Simulation summary

formula; space group; system; theory; remark; result; measured
CdLa2Si2Zn; #44; 1/1 superlattice; PET-MAD-S 1.6 (machine-learned potential); -; ΔH_f -0.6 eV per atom; -
As2CaCd2MgSb2Sr2; #8; -; HLE16; -; conduction-band effective mass 0.39 m_0; -
Al2Gd; #191; -; DFT-r2SCAN; -; cell volume per atom 21 Å³ per atom; -
Sc2ZnS; Cmcm; -; PET-MAD-S 1.6 (machine-learned potential); -; ΔH_f -1.2 eV per atom; -
Sc6SiGeS4; Pmmn; 2 + 2 superlattice; DFT-HSE06; -; density of states within about 0.4 eV of the Fermi energy 0.250 states/eV per atom; -
NbS4Ta; #187; 3/3 superlattice; DFT (LDA); doubtful: it includes the strain energy of another functional's geometry; ΔH_f -1.2 eV per atom; -
AlGaV6; #200; 1/1 superlattice; DFT-HSE06; -; "density of states within about 0.4 eV of the Fermi energy 0.678 states/eV per atom; degree of spin polarisation around E_F -46.71 %; largest local spin magnetic moment μ_spin 0.548 μB"; -
niobium disulphide; #160; -; r2SCAN+rVV10; -; density of states within about 0.4 eV of the Fermi energy 0.575 states/eV per atom; -
Ag2BrClCsI; #59; 2/2 superlattice; SevenNet-l3i5 (machine-learned potential); -; ΔH_f -0.9 eV per atom; -
yttrium indium oxide; #194; -; DFT-r2SCAN; -; conduction-band effective mass 0.35 m_0; -
AlNi2Si2; #164; -; DFT-HSE06; -; density of states within about 0.4 eV of the Fermi energy 0.191 states/eV per atom; -
GeSnY2; #12; 2/2 superlattice; r2SCAN+D3(BJ); -; density of states within about 0.4 eV of the Fermi energy 0.484 states/eV per atom; -
C2Cr2GaSnV2; #156; 1/1 superlattice; PET-OMat-S (machine-learned potential); -; Debye temperature from elastic constants 487.7 K; -
Hf3Nb3Sn2; #148; 2/2 superlattice; DFT-HSE06; -; density of states within about 0.4 eV of the Fermi energy 0.702 states/eV per atom; -
FeMgPd2; #47; -; DFT-PBEsol; not the ground state; net magnetic moment μ 0.9 μB per atom; -
CuGeNiZn2; #10; 1/1 superlattice; DFT-r2SCAN; -; density of states within about 0.4 eV of the Fermi energy 0.267 states/eV per atom; -
Cr2Nb5V5; #47; 1/1 superlattice; MACE-MPA-0 (machine-learned potential); -; cell volume per atom 15 Å³ per atom; -
S4VZn2; #82; -; DFT-PBEsol; -; cell volume per atom 20 Å³ per atom; -
GeRuTa; #62; -; optB86b-vdW; -; density of states within about 0.4 eV of the Fermi energy 0.613 states/eV per atom; -
ScAu; Pmma; -; DFT-r2SCAN; -; ΔH_f -0.9 eV per atom; ScAu (Pm-3m): formation enthalpy -152 kJ/mol
BaMgSi2SrZn; #6; 2/2 superlattice; DFT-r2SCAN; -; "calculated density 3.978 g/cm3; average nearest-neighbor distance 2.889 Å; cell parameter a 7.626 Å; b lattice parameter 4.499 Å; c 9.024 Å; lattice parameter β (conventional cell) 90.07 degrees"; -
PdRu; #164; 2/2 superlattice; DFT-r2SCAN; -; density of states within about 0.4 eV of the Fermi energy 1.091 states/eV per atom; -
CoNiPd4; #129; -; PBEsol+DMFT; -; "largest long-lived d-shell local moment in the paramagnetic state 1.886 μB; largest equal-time local magnetic moment of any d shell 2.021 μB"; -
Sr2Fe2BiAsN; Cm; 1 + 1 superlattice; DFT (LDA); "not the ground state; doubtful"; cell volume per atom 19 Å³ per atom; -